formula; space group; system; theory; remark; result; observed
Ba4Zn2AsP3; Cm; -; r2SCAN; -; ΔHf -1.1 eV/atom; -
YInGa2N4; I-4; -; PBEsol; -; "hole effective mass (harmonic mean over directions) 1.278 m_0; arithmetic mean of the Voigt and Reuss shear moduli 51.21 GPa; polycrystalline Young's modulus (Hill) 137.9 GPa; single-crystal elastic constant C11 207.0 GPa; single-crystal elastic constant C12 126.1 GPa"; -
rhombohedral Sb; R-3m; -; r2SCAN; -; volume per atom 32 Å³ per atom; volume = 30.20 Å³/atom (diffraction)
AlGa3Te6; P1; -; SevenNet-0 (machine-learned potential); -; ΔHf -0.4 eV/atom; -
InAl2BP4; P3m1; -; TM; -; ΔHf -0.1 eV/atom; -
Mg2Rh4GaSi; P4/mmm; -; PBEsol; -; electron-phonon resistivity at 300 K 4 μΩ·cm; -
Ba2IrZnN; P4/mmm; uniaxial strain ε = +2% along [110]; MACE-MPA-0 (machine-learned potential); -; volume per atom 27 Å³ per atom; -
ZrN; P6_3/mmc; -; PET-OMAD-S (machine-learned potential); without LO-TO splitting; highest optical phonon frequency at Γ 630 cm⁻¹; -
Cu3BiSe4; P-43m; -; PBEsol; -; volume per atom 23 Å³ per atom; -
MoGaB4; Immm; -; r2SCAN; -; volume per atom 9 Å³ per atom; -
SnFBr; P4/nmm; -; HSE06; -; volume per atom 23 Å³ per atom; -
Ba2TlNbO6; Fm-3m; -; LDA; doubtful: it includes the strain energy of another functional's geometry; ΔHf -2.7 eV/atom; -
GaAlP2; P2_1/m; -; r2SCAN; -; "arithmetic mean of the Voigt and Reuss shear moduli 53.25 GPa; polycrystalline Young's modulus (Hill) 131.1 GPa; Poisson's ratio (Hill) 0.231; Vickers hardness HV from an empirical formula 8.042 GPa; longitudinal sound velocity vl (polycrystalline) 6.908 km s⁻¹"; -
Cu2B2S3Se; C2; -; PBEsol; -; static k value 10; -
MgHfPdIn; F-43m; -; PBEsol; -; "electronic density of states near the Fermi level (within about 0.2 eV) 0.413 states/eV per atom; arithmetic mean of the Voigt and Reuss shear moduli 29.61 GPa; polycrystalline Young's modulus (Hill) 81.45 GPa; single-crystal elastic constant C11 123.1 GPa; single-crystal elastic constant C12 101.8 GPa; single-crystal elastic constant C44 56.99 GPa"; -
ZrAgGa2; P4/mmm; -; PBEsol; -; frequency of the lowest Γ-point optical mode (negative values denote imaginary frequencies) 94.99 cm⁻¹; -
Hf2Ti2N4SO; Amm2; -; SCAN; -; volume per atom 17 Å³ per atom; -
LaGa2Ge2; I4/mmm; -; r²SCAN+D3(BJ)-ATM; -; volume per atom 21 Å³ per atom; -
Sc2GeS; P6_3/mmc; -; MACE-MPA-0 (machine-learned potential); -; frequency of the lowest Γ-point optical mode (negative values denote imaginary frequencies) 72.46 cm⁻¹; -
Ba4SbAs; P4/mmm; -; PBEsol; -; "ρ0λ within the basal plane 32.55 10⁻¹⁶ Ω m²; ρ × λ parallel to the c axis 34.69 10⁻¹⁶ Ω m²; Poisson's ratio (Hill) 0.342; longitudinal sound velocity vl (polycrystalline) 2.838 km s⁻¹; polycrystalline shear wave velocity 1.393 km s⁻¹; Debye temperature from elastic wave velocities 134.8 K"; -
CuC2N2Te2; P-1; -; r²SCAN+D3(BJ); -; "theoretical density 4.285 g/cc; average distance from each atom to its closest neighbor 1.502 angstrom; length of lattice vector a 3.412 angstrom; lattice constant b 5.971 angstrom; cell parameter along the c axis 7.359 angstrom; mean first-shell distance ⟨R⟩ for the Te site 2.015 angstrom"; -
MoRu2Zn; Fm-3m; pressure: 10 GPa; PET-MAD-S 1.6 (machine-learned potential); -; volume per atom 13 Å³ per atom; -
La2Ni3Sn; P-6m2; on the lattice of La2Ni3Ge; PBEsol; -; "electronic density of states near the Fermi level (within about 0.2 eV) 0.742 states/eV per atom; intraband plasma frequency ωp (isotropic average) 3.335 eV; ħω_p,ab 3.605 eV; Drude plasma energy ħω_p along the c axis 2.716 eV; (ρλ)_avg over directions 16.81 10⁻¹⁶ Ω m²; ρ0λ within the basal plane 14.10 10⁻¹⁶ Ω m²"; -
Na2TlTaSe4; I-42m; -; rev-vdW-DF2; -; calculated E_gap 1.7 eV; -